First-principles data

With r2SCAN meta-GGA, we obtain for the (100) CaPd4Si2 surface (P4_2/mnm) a work function φ of 3.1 eV.
Calculations on SrRu2S5 (Pca2_1) with r2SCAN meta-GGA yield an E_form of -1.0 eV per atom.
Calculations on La3ScGe3 (Cc) with r2SCAN meta-GGA yield a mass per unit volume of 5.96 g cm⁻³, an E_hull (compound itself excluded from the hull) of 62 meV atom⁻¹, a crystal binding energy relative to isolated atoms of 4.83 eV per atom and a DOS at the Fermi level of 0.39 per eV per atom.
Calculations on BeMnF6 (P2_1/c) with r2SCAN meta-GGA (remark: the magnetic order is undecided) yield a largest site-resolved magnetic moment of 2.32 Bohr magnetons, a volume magnetization μ0M of 0.35 T and an energy gain of the FM state over the most stable alternative spin configuration of -1 meV per magnetic atom.
Calculations on La3MoO6 (P2_1/m) with r2SCAN meta-GGA yield a net magnetic moment μ of 0.0 μB/atom.
Calculations on Th2TcCo3 (C2/m) (compare: mixture) with RPBE against the same mixture relaxed again yield an E_RPBE(compound) − E_RPBE(competing-phase mixture) of 79 meV atom⁻¹.
With r2SCAN+U, we obtain for SrBiMnFeO6 (R3) an average volume per atom of 12 Å³ per atom.
With r2SCAN meta-GGA, we obtain for WBeB (P-6m2) a mass per unit volume of 12.21 g cm⁻³, a crystal binding energy relative to isolated atoms of 6.27 eV per atom and a DOS at the Fermi level of 0.251 per eV per atom.
Calculations on InGa2Ge3 (P3m1) with r2SCAN meta-GGA yield an average volume per atom of 23 Å³ per atom.
With DFT (PBEsol), we obtain for the (20-21) BaCoPd4 surface (P-6m2) a specific surface energy of 1.3 J/m².
Experimentally, LaTiO3 (Pnma) has a volume of 12.52 Å³/atom (diffraction). With HSE06 hybrid DFT, we obtain for orthorhombic LaTiO3 (Pnma) an average volume per atom of 12 Å³ per atom.
With r2SCAN meta-GGA, we obtain for Mn2BiSb (Pnma) a largest site-resolved magnetic moment of 4.02 Bohr magnetons, a volume magnetization μ0M of 0.98 T, an abs((N_↑ − N_↓)/(N_↑ + N_↓)) at EF of 12 % and an energy gain of the FM state over the most stable alternative spin configuration of 88 meV per magnetic atom.
With r2SCAN+U+rVV10, we obtain for CsLiMg3Co8Si16O40F8 (C2/m) an average volume per atom of 13 Å³ per atom.
With r2SCAN meta-GGA, we obtain for VCuSi2 (C2) an E_form of -0.3 eV per atom.
With r2SCAN+DMFT at 600 K, paramagnetic, we obtain for Cu3MgSi4O12 (Pmna) (double counting: following, bands: r2scan, kelvin: 600) a largest long-time local moment (z component, paramagnetic DMFT) of 0.87 Bohr magnetons and a maximum instantaneous local moment along a single axis (DMFT) of 0.94 Bohr magnetons.
Calculations on the (110) NaBaMnTaO6 surface (F-43m) with r2SCAN meta-GGA yield a specific surface energy of 1.2 J/m².
Calculations on Sc3Se3S (Cm) with r2SCAN+rVV10 yield an average volume per atom of 22 Å³ per atom.
Calculations on Al2WO5 (C2/m) with r2SCAN meta-GGA yield a net magnetic moment μ of 0.0 μB/atom.
Calculations on the (213) surface of AgCuZnGeTe4 (I-4) with r2SCAN+rVV10 yield a specific surface energy of 0.5 J/m².
Calculations on the (101) ScTi4Mn2 surface (I4/mmm) with DFT (PBEsol) yield a work function φ of 3.6 eV.
When S6O18 (Pna21) is measured, the volume is 14.49 Å³/atom (diffraction). With r2SCAN+D4, we obtain for S6O18 (R-3) an average volume per atom of 14 Å³ per atom.
With r2SCAN meta-GGA, we obtain for Mg3MnCoNi (F-43m) an average volume per atom of 16 Å³ per atom.
With PBEsol+DMFT at 600 K with a fixed double counting, paramagnetic, we obtain for CoNb4SiTe4 (Ibam) (double counting: fixed, bands: pbesol, kelvin: 600) a m*/m_band (DMFT) of 1.32, a DMFT electronic specific heat coefficient per formula unit of 7.3 mJ/(mol K²) and a largest long-time local moment (z component, paramagnetic DMFT) of 0.28 Bohr magnetons.
Calculations on Cr5B (I-4m2) with r2SCAN meta-GGA yield a net magnetic moment μ of 0.0 μB/atom.